DFT results

Calculations on Fr2TlAlF6 (space group Fm-3m) with r2SCAN+D3(BJ) yield a calculated widest gap near the Fermi level of 6.056 eV and a calculated gap between filled and empty levels of 6.056 eV.
With HSE06, we obtain for Mo substituting for Sn in stannite Cu2CdSnS4 (space group I-42m) (1 in 5) a calculated widest gap near the Fermi level of 1.261 eV, a calculated gap between filled and empty levels of 1.261 eV, a net spin moment of the cell of 2 μB and a largest spin moment on one atom of 1.597 μB. As measured, undoped Cu2CdSnS4 (tetragonal, I-42m) has a band gap of 1.39 eV.
Calculations on zinc-blende BeSe (space group F-43m) with HSE06 yield a calculated widest gap near the Fermi level of 3.505 eV and a calculated gap between filled and empty levels of 3.505 eV. In experiments on it, the band gap is 4.0 eV.
Calculations on Tl_i^× in CsTlBr2 (cesium thallium bromide) (space group No. 166) (cell size N_atoms = 28) with DSH yield a calculated widest gap near the Fermi level of 2.665 eV, a calculated gap between filled and empty levels of 2.036 eV, a net spin moment of the cell of 1 μB and a largest spin moment on one atom of 0.179 μB.
Calculations on V_Zr^× (site 2 of 2) in ZrO2 (zirconium oxide) (space group No. 12) (cell size N_atoms = 36) with r2SCAN (remark: doubtful: two programs disagree under PBEsol) yield a calculated widest gap near the Fermi level of 3.134 eV. In experiments on undoped ZrO2 (phase not stated), the band gap is 5.6 eV.
With optB88-vdW, we obtain for C_N (next to 4 Al) in ScAl3N4 (scandium aluminum nitride) (space group No. 38) (sublattice concentration 1/32) a calculated widest gap near the Fermi level of 2.060 eV and a calculated gap between filled and empty levels of 0.455 eV.
Calculations on Ba2BrCIN2 (space group No. 8) with GW (G₀W₀@r2SCAN) yield a calculated widest gap near the Fermi level of 5.531 eV and a calculated gap between filled and empty levels of 5.531 eV.
Calculations on RbH2SeI (space group Pmma) with HSE06 (remark: doubtful: it relaxed to a cell whose proportions differ from the given one's by over 8%) yield a calculated widest gap near the Fermi level of 4.545 eV and a calculated gap between filled and empty levels of 4.545 eV.
With N12, we obtain for Cl_Se (site 3 of 7) in Ga7InSe7Te (space group No. 156) (sublattice concentration 1/21) a calculated widest gap near the Fermi level of 0.557 eV and a calculated gap between filled and empty levels of 0.000 eV.
Calculations on InMg2O6Sb (space group No. 146) with HSE06 yield a calculated widest gap near the Fermi level of 4.155 eV and a calculated gap between filled and empty levels of 4.155 eV.
Calculations on As_Se in Cu2HfS2Se (space group No. 2) (sublattice concentration 1/4) with LDA yield a calculated widest gap near the Fermi level of 0.251 eV and a calculated gap between filled and empty levels of 0.000 eV.
With r2SCAN, we obtain for V_Ba^× in Ba2AuInO4 (barium gold indium oxide) (space group No. 123) (cell size N_atoms = 32) (remark: doubtful: the moment doesn't fit the electron count, so bands are partly filled on this k-mesh) a calculated widest gap near the Fermi level of 2.080 eV and a calculated gap between filled and empty levels of 0.000 eV.
With GW (G₀W₀@r2SCAN), we obtain for geikielite (MgTiO3) (space group R-3) a calculated widest gap near the Fermi level of 5.912 eV and a calculated gap between filled and empty levels of 5.912 eV. Experimentally, it has a band gap of 3.7 eV (geikielite).
With HSE06@PBE, we obtain for hexagonal cadmium(II) telluride a calculated widest gap near the Fermi level of 1.446 eV and a calculated gap between filled and empty levels of 1.446 eV. Experiment gives CdTe (P63mc) a band gap of 1.47 eV (film, UV-Vis absorption).
Calculations on V_Sn^× in Sr2SnO4 (distrontium stannate) (space group No. 55) (cell size N_atoms = 28) with evGW@r2SCAN (remark: doubtful) yield a calculated widest gap near the Fermi level of 2.343 eV. Measurements on undoped Sr2SnO4 (Cmce) find an optical gap of 4.6 eV (roughly, at an unstated temperature, by optical absorption).
With evGW0@r2SCAN, we obtain for SiO2 (silicon dioxide) (space group No. 72) a calculated widest gap near the Fermi level of 9.138 eV and a calculated gap between filled and empty levels of 9.138 eV. Experiment gives SiO2 (phase not stated) a band gap of 9.0 eV (indirect).
With MS1, we obtain for a neutral Hf vacancy (site 2 of 2) in Hf4ZrSe10 (space group C2/m) (45-atom cell) (remark: doubtful: the moment doesn't fit the electron count, so bands are partly filled on this k-mesh) a calculated widest gap near the Fermi level of 0.519 eV and a calculated gap between filled and empty levels of 0.000 eV.
With HSE06, we obtain for Sn_Sb (site 2 of 2) in AsB6P3Sb2 (space group No. 8) (sublattice concentration 1/12) a calculated widest gap near the Fermi level of 0.855 eV and a calculated gap between filled and empty levels of 0.000 eV.
With optPBE-vdW, we obtain for NaBiHf2O6 (space group C2/m) a calculated widest gap near the Fermi level of 3.318 eV and a calculated gap between filled and empty levels of 3.318 eV.
With r2SCAN, we obtain for Al_Sn in Ba2TiSnO6 (barium titanium tin oxide) (space group No. 225) (sublattice concentration 1/4) a calculated widest gap near the Fermi level of 3.279 eV and a calculated gap between filled and empty levels of 0.000 eV.
Calculations on Al_Sn in tetragonal perovskite O3SnTi (sublattice concentration 1/8) with HSE06 yield a calculated widest gap near the Fermi level of 1.759 eV, a calculated gap between filled and empty levels of 0.000 eV, a net spin moment of the cell of 0.998 μB and a largest spin moment on one atom of 0.142 μB. When undoped O3SnTi (R-3) is measured, the band gap is 1.82 eV (powder, diffuse reflectance).
With HSE06, we obtain for P_O in zinc aluminate spinel (sublattice concentration 1/16) a calculated widest gap near the Fermi level of 2.491 eV and a calculated gap between filled and empty levels of 0.000 eV.
Calculations on β-germanium(IV) nitride with AM05 yield a calculated widest gap near the Fermi level of 2.191 eV and a calculated gap between filled and empty levels of 2.191 eV.
Calculations on a neutral O vacancy in RbMnO6I (space group P312) (27-atom cell) with B3LYP yield a calculated widest gap near the Fermi level of 2.447 eV, a calculated gap between filled and empty levels of 2.447 eV, a net spin moment of the cell of 9 μB and a largest spin moment on one atom of 2.849 μB.